- Ge2N2O in Cmc21, no. 36, biaxially strained by +1.6% in the (001) plane: DFT (PBEsol) (remark: doubtful) mean NN distance 1.794 Å, shortest Ge–neighbor distance in the first coordination shell 1.772 Å
- BiAlO3 in R3m, no. 160, under 5 GPa pressure: PET-MAD-S 1.6 (machine-learned potential) average volume per atom 10.8 Å3/atom
- HfZrVSe6 in P3m1, no. 156: DFT (PBEsol) (remark: doubtful: it includes the strain energy of another functional's geometry) ΔE_f -1.13 eV per atom
- Ga2TeSe in P3m1, no. 156, [11-20] axis strained uniaxially by +1.6%: PBE+D3(BJ) average volume per atom 27.4 Å3/atom
- Al3PAs2 in C222: SCAN (remark: doubtful: it includes the strain energy of another functional's geometry) total-energy difference E − E(ordered I-4m2) -0.535 meV atom⁻¹
- PdNiSi2 in Pmn21, no. 31, biaxially strained by +2% in the (010) plane: DFT-LDA maximum first-shell Pd–neighbour separation r_max 2.836 Å, out-of-plane strain normal to (010) -1.694 %
- SnSi6C7 in I-4m2, no. 119, biaxially strained by -1% in the (001) plane: DFT (PBE) average electron effective mass 0.30 m₀
- InGa2AlO6 in R3, no. 146: DFT-LDA average electron effective mass 0.27 m₀
- ZrWO5 in I4mm, at 3 GPa: DFT (PBEsol) average volume per atom 19.0 Å3/atom
- ZrSnTe4, atomically thin sheet: DFT (PBEsol) workfunction 5.24 eV
- L12 PdPt3: EAM (force field) Voigt–Reuss–Hill shear modulus 64.08 GPa, E_VRH 178.8 GPa, c11 343.0 GPa, c12 254.1 GPa, c44 81.89 GPa, Hill-averaged Poisson ratio 0.395
- LaLuF6 in P2/m, no. 10: DFT (PBE) average electron effective mass 0.56 m₀
- β-NaS in P63/mmc: PET-OMat-S (machine-learned potential) ΔE_f -0.85 eV per atom [measured: formation enthalpy -398 kJ/mol for Na2S2 (powder, 298.15 K, experimental value quoted from the National Bureau of Standards tables)]
- In2AlBN4 in P3m1, no. 156, under 8 GPa pressure: PET-OMAD-S (machine-learned potential) average volume per atom 11.3 Å3/atom
- Mn4Se3Te in Pmm2, -3.6% uniaxial strain along [100]: optB88-vdW+U magnetic moment per atom 0.00 μB/atom
- Zn8S5Se3 in P3m1, no. 156: r2SCAN meta-GGA hole eff. mass (directional harmonic avg.) 0.455 m₀
- GeSiO4 in Cmmm, no. 65, in the unit cell of SnSiO4: r2SCAN meta-GGA calculated energy band gap 1.75 eV
- CdSeMoO6, atomically thin sheet: HSE06@PBE electron affinity (EA) 4.59 eV
- Ge3Si in R3m, no. 160, sheared by +3.6% between the [0001] and [11-20] axes: GFN1-xTB (tight binding) energy relative to the unstrained structure 3.181 meV atom⁻¹, shear stress τ 1.194 GPa
- Mg2TiGeO6 in R3, -3% biaxial strain in the (0001) plane, other dimensions held: DFT-LDA (remark: doubtful: the differences between the cells may be largely numerical noise or rounding) average electron effective mass 1.63 m₀
- HfTiN2 in R3m, no. 160: DFT (PBEsol) ΔE_f -1.58 eV per atom
- Co3NiGe4 in R3, no. 146, biaxially strained by -1.6% in the (0001) plane: DFT (PBE) (remark: doubtful: the k-mesh, or the interpolation on it, may be too coarse) average DOS within approximately ±0.2 eV of the Fermi level 0.437 states/eV per atom
- ScSn2BiO6 in Imm2, at 2 GPa: DFT (PBE) lattice parameter a 5.941 Å, cell parameter along the b axis 8.243 Å, unit cell dimension c 6.116 Å, density ρ 6.513 g/cm³, mean NN distance 2.084 Å, shortest O–neighbor distance in the first coordination shell 1.969 Å
- HfTi4N5 in R-3m, no. 166: GFN1-xTB (tight binding) average volume per atom 9.4 Å3/atom